DFT results

Calculations on Cu4AlP2 (Amm2, orthorhombic) with r²SCAN+rVV10 yield a volume per atom of 15 Å³ per atom.
Calculations on YCrNbO7 (P2_1/c, monoclinic) with r²SCAN+rVV10 yield a volume per atom of 13 Å³ per atom.
Calculations on Mo2SiO6 (P4_2/mnm, tetragonal) with r2SCAN yield a volume per atom of 10 Å³ per atom.
With r2SCAN, we obtain for BaAl2Ge (C2/m, monoclinic) (spin polarization neglected) a volume per atom of 26 Å³ per atom.
Calculations on Y2In3N5 (R3m, rhombohedral) with r2SCAN yield a volume per atom of 16 Å³ per atom.
With r²SCAN+rVV10, we obtain for MoGe3P5 (P6_3/mmc, hexagonal) a volume per atom of 20 Å³ per atom.
Calculations on Ti14SiO30 (P-42m) with r2SCAN yield a volume per atom of 12 Å³ per atom.
With r²SCAN+rVV10, we obtain for HgWI6 (P-1, triclinic) a volume per atom of 41 Å³ per atom.
With r2SCAN, we obtain for Ba2Fe3IrAs4 (Ibam, orthorhombic) a volume per atom of 21 Å³ per atom.
With r²SCAN+U, we obtain for LaCoInO5 (Pbam, orthorhombic) a volume per atom of 13 Å³ per atom.
With r²SCAN+rVV10, we obtain for Ga3Bi5 (C2/m, monoclinic) a volume per atom of 29 Å³ per atom.
Calculations on Gd4MgMnCr2O12 (P-1, triclinic) with r²SCAN+U yield a volume per atom of 11 Å³ per atom.
Calculations on MoO3 (P2/c, monoclinic) (spin polarization neglected) with r²SCAN+rVV10 yield a volume per atom of 13 Å³ per atom. Experimentally, MoO3 (Pnma) has a volume of 12.68 Å³/atom (diffraction).
Calculations on SbSe3 (C2, monoclinic) with r²SCAN+rVV10 yield a volume per atom of 30 Å³ per atom.
Calculations on BaNi2TiO6 (P-1, triclinic) with r²SCAN+U yield a volume per atom of 11 Å³ per atom.
Calculations on TaFe2As3 (C2/m, monoclinic) with r²SCAN+rVV10 yield a volume per atom of 16 Å³ per atom.
Calculations on Fe11Co2Pd3 (Pm-3m) with r2SCAN yield a volume per atom of 13 Å³ per atom.
Calculations on YCuNiS4 (P4122) with r²SCAN+rVV10 yield a volume per atom of 19 Å³ per atom.
With r2SCAN, we obtain for SrMn2PtTe6 (C2/m) a volume per atom of 30 Å³ per atom.
Calculations on Na2PtZrO5 (Pnma, orthorhombic) with r2SCAN yield a volume per atom of 14 Å³ per atom.
Calculations on anatase HfO2 (I41/amd) with r2SCAN yield a volume per atom of 14 Å³ per atom. Measurements on HfO2 (P21/c) find a volume of 11.53 Å³/atom (diffraction).
Calculations on HoMnPS (Pnma, orthorhombic) with r²SCAN+rVV10 yield a volume per atom of 22 Å³ per atom.
With r2SCAN, we obtain for WFe3 (P63/mmc) (no spin) a volume per atom of 11 Å³ per atom.
Calculations on Cu2CoScO5 (Cc, monoclinic) with r²SCAN+U yield a volume per atom of 11 Å³ per atom.